{"formula": "Nb3Ni2", "sg": "I4/mmm", "xc": "r²SCAN", "V/N [Å3/atom]": 15.1}
{"formula": "orthorhombic K3Zn(NO3)Cl4", "sg": "Pnma, no. 62", "measured": "volume 22.64 Å³/atom (293 K, diffraction)", "xc": "r²SCAN", "V/N [Å3/atom]": 22.4}
{"formula": "monoclinic NaCa2PuTe4", "sg": "P2/m, no. 10", "xc": "r2SCAN+rVV10", "V/N [Å3/atom]": 32.0}
{"formula": "orthorhombic I3Cl", "sg": "Cmc2_1, no. 36", "xc": "r2SCAN+rVV10", "V/N [Å3/atom]": 46.7}
{"formula": "monoclinic Rb3SmBi2Te6", "sg": "C2/m, no. 12", "xc": "r2SCAN+rVV10", "V/N [Å3/atom]": 38.2}
{"formula": "orthorhombic TmPS", "sg": "Pnma, no. 62", "xc": "r²SCAN", "V/N [Å3/atom]": 19.1}
{"formula": "V5Ga3", "sg": "I4/mcm", "xc": "r²SCAN", "V/N [Å3/atom]": 14.1}
{"formula": "monoclinic Li2CuCo(PO4)2", "sg": "P2_1/m, no. 11", "xc": "r2SCAN+U", "V/N [Å3/atom]": 10.1}
{"formula": "tetragonal Rh3InGa2", "sg": "P4/mmm, no. 123", "xc": "r²SCAN", "V/N [Å3/atom]": 14.5}
{"formula": "monoclinic NaEu(SO4)2", "sg": "P2_1/m, no. 11", "xc": "r²SCAN", "V/N [Å3/atom]": 13.1}
{"formula": "tetragonal Y2ZnGa", "sg": "P4/mmm, no. 123", "xc": "r²SCAN", "V/N [Å3/atom]": 22.6}
{"formula": "monoclinic Hf3Se4", "sg": "C2/m, no. 12", "xc": "r²SCAN", "V/N [Å3/atom]": 21.9}
{"formula": "cubic ZrFe4Cu", "sg": "F-43m, no. 216", "xc": "r²SCAN", "V/N [Å3/atom]": 13.6}
{"formula": "Ti3Ge", "sg": "Cmcm", "xc": "r²SCAN", "V/N [Å3/atom]": 16.0}
{"formula": "monoclinic Y2I2Cl", "sg": "C2/m, no. 12", "xc": "r2SCAN+rVV10", "V/N [Å3/atom]": 34.1}
{"formula": "triclinic K2MgCr2O8·2H2O", "sg": "P-1, no. 2", "measured": "volume 12.42 Å³/atom (diffraction)", "xc": "r²SCAN", "V/N [Å3/atom]": 12.2}
{"formula": "V2Al", "sg": "I4/mmm", "xc": "r²SCAN", "V/N [Å3/atom]": 14.1}
{"formula": "orthorhombic KLi2CrH6", "sg": "Pnnm, no. 58", "xc": "r²SCAN", "V/N [Å3/atom]": 10.6}
{"formula": "RuRh4Pt7", "sg": "P-3m1", "xc": "r²SCAN", "V/N [Å3/atom]": 14.6}
{"formula": "Mg8IrAg2", "sg": "Immm", "xc": "r²SCAN", "V/N [Å3/atom]": 19.1}
{"formula": "tetragonal CuAu7Al2", "sg": "I4/mmm, no. 139", "xc": "r²SCAN", "V/N [Å3/atom]": 17.5}
{"formula": "orthorhombic Mg5Ni6In", "sg": "Cmmm, no. 65", "xc": "r²SCAN", "V/N [Å3/atom]": 14.0}
{"formula": "tetragonal YAgAu", "sg": "P4/nmm, no. 129", "xc": "r²SCAN", "V/N [Å3/atom]": 21.2}
{"formula": "MgFeTiO4", "sg": "P4122", "xc": "r2SCAN+U", "V/N [Å3/atom]": 10.9}